Computed values

Compound; Symmetry; Method; Result; experiment
orthorhombic Cs2HgSn3Se8 (cesium mercury tin selenide); P2_12_12_1, No. 19; r²SCAN+rVV10; "a 7.962 angstrom; lattice parameter b 12.639 angstrom; unit cell dimension c 18.569 angstrom"; a = 7.92, b = 12.666, c = 18.538 Å (293 K, diffraction, on the paper's own axes)
rock salt LaP; Fm-3m, No. 225; BEEF-vdW; a 6.068 angstrom; a = 6.025 Å (NaCl type)
KOs2O6; Fd-3m; B3LYP; a 10.159 angstrom; a = 10.101 Å (cubic beta-pyrochlore, X-ray diffraction)
tetragonal Cs5P5Se12; P-4, No. 81; HSE06+D3; "a 13.620 angstrom; unit cell dimension c 7.428 angstrom"; a = 13.968, c = 7.546 Å (292 K, diffraction)
orthorhombic CrCl2 (chromium chloride); Pnnm, No. 58; PBE0; "a 6.269 angstrom; lattice parameter b 6.911 angstrom; unit cell dimension c 3.459 angstrom"; a = 5.957, b = 6.621, c = 3.48 Å (diffraction, on the paper's own axes)
C15 LuIr2; -; PBE0; a 7.459 angstrom; a = 7.46 Å (diffraction)
double perovskite Ba2NiWO6; -; revPBE; a 8.195 angstrom; a = 8.067 Å (powder XRD)
ε-FeSi; P2_13, No. 198; r2SCAN; a 4.445 angstrom; a = 4.48 Å (fersilicite)
Zr2Ag; I4/mmm; HSE06+D3; "a 3.203 angstrom; unit cell dimension c 11.823 angstrom"; a = 3.246, c = 12.004 Å (X-ray powder diffraction)
Ag7PbP3S12; P21/c; PBEsol; "a 10.680 angstrom; lattice parameter b 9.755 angstrom; unit cell dimension c 21.001 angstrom; lattice angle β 119.01 deg"; -
orthorhombic TbMnO3 (terbium manganese oxide); Pnma, No. 62; BEEF-vdW; "a 5.976 angstrom; lattice parameter b 7.409 angstrom; unit cell dimension c 5.333 angstrom"; a = 5.302, b = 5.856, c = 7.4 Å (orthorhombic distorted perovskite, 300 K, Pbnm setting, powder neutron diffraction, on the paper's own axes)
scheelite-type LiGdF4; -; rev-vdW-DF2; "a 5.235 angstrom; unit cell dimension c 10.991 angstrom"; -
α-CsCl; Pm-3m; HSEsol; a 4.073 angstrom; a = 4.11 Å (CsCl type, 298 K)
wurtzite MgTe; P6_3mc, No. 186; vdW-DF2; "a 4.660 angstrom; unit cell dimension c 7.640 angstrom"; a = 4.53, c = 7.35 Å (wurtzite)
cubic Er3Al5O12 (erbium aluminum oxide); Ia-3d, No. 230; B3LYP; a 12.019 angstrom; a = 11.971 Å (102 K, diffraction)
monoclinic Eu2W3O12 (europium tungsten oxide); C2/c, No. 15; BLYP; "a 7.897 angstrom; lattice parameter b 11.843 angstrom; unit cell dimension c 11.794 angstrom; lattice angle β 109.84 deg"; -
skutterudite CoAs3; -; optB88-vdW; a 8.280 angstrom; a = 8.208 Å (D0_2)
rhombohedral LuFe2O4 (lutetium iron oxide); R-3m, No. 166; AM05; "a 3.392 angstrom; unit cell dimension c 24.947 angstrom"; a = 3.433 Å ((1,1)-type)
galena (PbS); -; vdW-DF-cx; a 5.916 angstrom; a = 5.935 Å (rock salt, 300 K)
cubic Ba4Cu3Ge20 (barium copper germanide); Pm-3n, No. 223; LAK; a 10.890 angstrom; a = 10.676 Å (diffraction)
Heusler Co2FeGe; Fm-3m; HSEsol; a 5.658 angstrom; a = 5.738 Å (298 K)
BaEr2CuO5; Pnma; HSE06+D3; "a 11.940 angstrom; lattice parameter b 5.561 angstrom; unit cell dimension c 6.991 angstrom"; a = 12.142, b = 5.646, c = 7.107 Å (diffraction, on the paper's own axes)
orthorhombic LaGaO3; -; B3LYP; "a 5.583 angstrom; lattice parameter b 7.871 angstrom; unit cell dimension c 5.557 angstrom"; a = 5.493 Å (powder XRD, on the paper's own axes)
orthorhombic LuCoC2 (lutetium cobalt carbide); Amm2, No. 38; OFR2; "a 3.419 angstrom; lattice parameter b 4.445 angstrom; unit cell dimension c 5.898 angstrom"; a = 3.423, b = 4.489, c = 5.992 Å (orthorhombic CeNiC2-type, 298 K, Amm2 setting, single crystal XRD, on the paper's own axes)